Computed values

LuIrGa [Pnma] | r²SCAN | calculated energy gap: 0.00 eV
H2N–Si(CH2)–Si–CH3 dimers at +1.5% strain | Quantum ESPRESSO (PBE, equivalent core) | Si 2p core-level shift of the left atom: 0.52 eV | Si 2p core-level shift of the right atom: 0.26 eV
SiC: 4H-SiC with 1 Al and 2 C added, and 2 Si removed, in charge state −1, structure 877fd5 | Our DFT code (PBEsol) | ΔE vs. initial structure: -0.02 eV
LiPt3B [No. 189] | r²SCAN | formation energy: -0.41 eV atom⁻¹
α-NiAs2 | r²SCAN | formation energy: -0.28 eV atom⁻¹
CsHf2N3 [No. 164] | HSE06 | calculated minimum direct band gap: 2.82 eV
InAsO4 [No. 63] | r²SCAN+rVV10 | DOS effective mass of electrons m_de: 0.30 m_e | minimum directional electron effective mass: 0.28 m_e | largest principal value of the conduction-band effective mass tensor: 0.34 m_e | splitting between the lowest and next conduction bands at the conduction band minimum: 3.31 eV | m*_DOS,h: 2.29 m_e | lowest hole effective mass in any crystal direction: 0.94 m_e
HoRhIrSi2 [No. 129] | r²SCAN | calculated density: 10.61 g/cm^3 | formation energy with respect to competing phases: 6 meV/atom | total density of states (TDOS) at E_F: 0.39 per eV per atom
Ge, doped with 10^20.57 cm⁻³ Ga, grown at 900 °C | VASP (PBEsol with hybrid band edges) | acceptor level E_A: 0.00817 eV | log₁₀ of the solubility C_sol in cm⁻³: 20.67
GdBeB [No. 187] | r²SCAN | formation energy: -0.19 eV atom⁻¹
Sc2CBr2 [No. 166] | HSE06 | calculated minimum direct band gap: 1.49 eV
SrRhGa [No. 139] | r²SCAN+rVV10 | magnetization M: 0.00 μB/atom
GaRhF6 [R-3] | HSE06 | average volume per atom: 12.1 Å3/atom
Ba2CuScO4 [No. 123] | r²SCAN | formation energy: -2.80 eV atom⁻¹
cristobalite-type BPO4 [No. 82] | HSE06 | calculated energy gap: 9.52 eV
Rb3YAs2 [No. 72], (100) surface | r²SCAN+rVV10 | surface energy: 0.26 J/m^2
HgI3Cl [P1] | r²SCAN+rVV10 | magnetization M: 0.00 μB/atom
LiSrPd [No. 194], (11-20) surface | r²SCAN | surface energy: 0.48 J/m^2
TlAl4As3S2 [No. 115] | r²SCAN+rVV10 | calculated density: 4.35 g/cm^3 | cohesive energy per atom: 3.99 eV atom⁻¹
Pt2ZnAl [No. 225] | r²SCAN | magnetization M: 0.00 μB/atom
TlTcO4 [No. 88] | HSE06 | calculated minimum direct band gap: 2.92 eV
CsTa3Se6 [No. 157], (0001) surface | GGA-PBE (remark: perhaps lowered by a distortion) | surface energy: 0.19 J/m^2
MoSi2-type Zr2Pd, (001) surface | r²SCAN+rVV10 | surface energy: 1.94 J/m^2
La2NiSb [No. 62] | r²SCAN+rVV10 | formation energy: -0.91 eV atom⁻¹
LaTeS [No. 64] | r²SCAN | calculated density: 5.41 g/cm^3 | formation energy with respect to competing phases: 14 meV/atom | cohesive energy per atom: 4.99 eV atom⁻¹
melilite-type Y2Be2SiO7 | LDA | average volume per atom: 10.1 Å3/atom [experiment: volume = 10.50 Å³/atom (diffraction)]
Br|Si4|Cl with 12.5×10¹² holes per cm² | VASP (PBE, rigid bands) | electric-field-induced band gap shift: -27 meV | V_gate: -1.58 V | capacitance-equivalent SiO₂ thickness: 1.53 nm
Am2O2(CN2) [No. 164] | r²SCAN | elongation of the Wulff polyhedron: 1.45 | flatness of the equilibrium crystal habit: 1 | Wulff-shape surface energy Σγ_hkl A_hkl/ΣA_hkl: 0.66 J/m^2 | formation energy of a 5 nm nanoparticle: -1.851 eV atom⁻¹
scandium on six monolayers of aluminum nitride on GaN at a strain of +0% with indium in channel layer number 6 | Our DFT code (LDA) (remark: planes in order from the GaN) | 2DEG density: 31.7 10¹²/cm² | mean barrier height ⟨Φ_B⟩: 1.20 eV | minimum nitride-plane buckling: 0.54 Å | depth of the 2DEG: 11.0 Å | intersubband energy separation ΔE: 0.629 eV
CdBeSi2Se6 [No. 21] | r²SCAN+rVV10 | calculated density: 4.59 g/cm^3 | cohesive energy per atom: 3.71 eV atom⁻¹
RbLuW2O8 [P-3m1] | r²SCAN | calculated density: 5.37 g/cm^3 | formation energy with respect to competing phases: 38 meV/atom | cohesive energy per atom: 6.36 eV atom⁻¹
Li2TlCl3 [No. 71] | r²SCAN+rVV10 | magnetization M: 0.00 μB/atom